Calculated properties

## monoclinic FeMnLi₂O₄ in C2/c, monoclinic
r2SCAN+U results
volume: 9.2 A^3/atom

## Eu2Rh3Ir in P63/mmc
r2SCAN results
total magnetic moment per atom: 2.18 Bohr magnetons per atom

## Y2NiBC2 in P4/nmm
r2SCAN results
mass density: 5.53 g/cm³
E_hull (compound itself excluded from the hull): 136 meV/atom
cohesive energy of the solid: 6.16 eV/atom
DOS at the Fermi level: 0.50 per eV per atom

## tetragonal TaCsN₂ in I-42d, tetragonal
r2SCAN+rVV10 results
volume: 20.9 A^3/atom

## monoclinic Cu₂GeTe₂Se in Cc, monoclinic
r2SCAN+rVV10 results
E_form: -0.13 eV/atom

## cubic GaNbRh₂ in Fm-3m, cubic
PBE results
E_form: -0.49 eV/atom

## cubic Ir₇Zr₄Ge₆ in Im-3m, cubic
PBE results
mass density: 12.77 g/cm³
E_hull (compound itself excluded from the hull): -43 meV/atom
cohesive energy of the solid: 6.56 eV/atom
DOS at the Fermi level: 0.22 per eV per atom

## orthorhombic Ta₂CaO₄ in Pnnm, orthorhombic
r2SCAN results
E_form: -2.85 eV/atom

## tetragonal Ru₄MgRbSiAs₃ in I4/mmm, tetragonal
r2SCAN results
total magnetic moment per atom: 0.00 Bohr magnetons per atom

## Tl2PdPtF6 in Fm-3m
PBE results
total magnetic moment per atom: 0.00 Bohr magnetons per atom

## cubic ordered Hf₀.₅Zr₀.₅Co in Fm-3m, cubic
PBEsol results
volume: 15.2 A^3/atom

## orthorhombic Zn₄N₂ICl in Pmn2₁, orthorhombic
DD-RSH-CAM with spin-orbit coupling results
calculated band gap: 3.89 eV

## trigonal barium zincate (BaZnO₂) in P3₁21, trigonal
r2SCAN results
calculated band gap: 2.85 eV

## tetragonal lithium gallium telluride (LiGaTe₂) in P4₁2₁2, tetragonal
r2SCAN+rVV10 results
mass density: 4.48 g/cm³
E_hull (compound itself excluded from the hull): 54 meV/atom
cohesive energy of the solid: 3.08 eV/atom

## monoclinic FeAgLi₄Cl₈ in C2/m, monoclinic
r2SCAN+U results
largest atom-resolved magnetic moment: 4.01 Bohr magnetons
magnetization: 0.00 T
ferromagnetic stabilization energy relative to the lowest competing magnetic order: -49 meV per magnetic atom

## tetragonal NiCs₂As₂ in P4/mmm, tetragonal
HSE06 results
calculated band gap: 0.00 eV

## cubic RhMn in Pm-3m, cubic
r2SCAN+rVV10 results
volume: 13.7 A^3/atom
expt.: volume = 14.20 Å³/atom (diffraction)

## Rb3Cu8Se6 in C2/m
PBE results
volume: 21.9 A^3/atom
expt.: volume = 21.53 Å³/atom (diffraction)

## Cs7Ni2F11 in I4/mmm
PBEsol results
total magnetic moment per atom: 0.00 Bohr magnetons per atom

## half-Heusler SnInLi
PBE results
E_form: -0.22 eV/atom

## orthorhombic chromium(II) chloride (CrCl₂) in Pnnm, orthorhombic
PBE results
volume: 25.6 A^3/atom
expt.: volume = 23.00 Å³/atom (diffraction)

## ScOs2O6 in P42/mnm
r2SCAN results
total magnetic moment per atom: 0.00 Bohr magnetons per atom

## TcOF2 in Cc, element: Tc
r2SCAN+U+V results
mean Hubbard parameter U from r2SCAN linear-response calculations: 5.11 eV
average metal–ligand intersite Hubbard V from linear response (r2SCAN): 1.71 eV

## tetragonal Eu₂BrClF₂ in P4mm, tetragonal
r2SCAN results
E_form: -3.39 eV/atom

## Li7CuF9 in P1
r2SCAN results
mass density: 3.09 g/cm³
E_hull (compound itself excluded from the hull): 34 meV/atom
cohesive energy of the solid: 4.24 eV/atom

## orthorhombic Bi₃Pd₆Sb in Pmm2, orthorhombic
r2SCAN results
E_form: -0.29 eV/atom

## LiFeAs in P-62m
r2SCAN results
total magnetic moment per atom: 0.00 Bohr magnetons per atom

## GeHCl2F in P21/c
r2SCAN+D4 results
mass density: 2.55 g/cm³
E_hull (compound itself excluded from the hull): 17 meV/atom

## Ni5V2O10 in C2/m
r2SCAN+rVV10 results
mass density: 5.58 g/cm³
cohesive energy of the solid: 5.34 eV/atom

## monoclinic Mn₇Li₁₅SbO₂₄ in C2, monoclinic
r2SCAN+U results
remark: the magnetic order is undecided
largest atom-resolved magnetic moment: 2.63 Bohr magnetons
magnetization: 0.61 T

## tetragonal Zn₄SrBaP₄ in P4/mmm, tetragonal
PBE0 results
volume: 20.8 A^3/atom

## rhombohedral Li₃CN₅ in R3m, rhombohedral
r2SCAN results
volume: 11.8 A^3/atom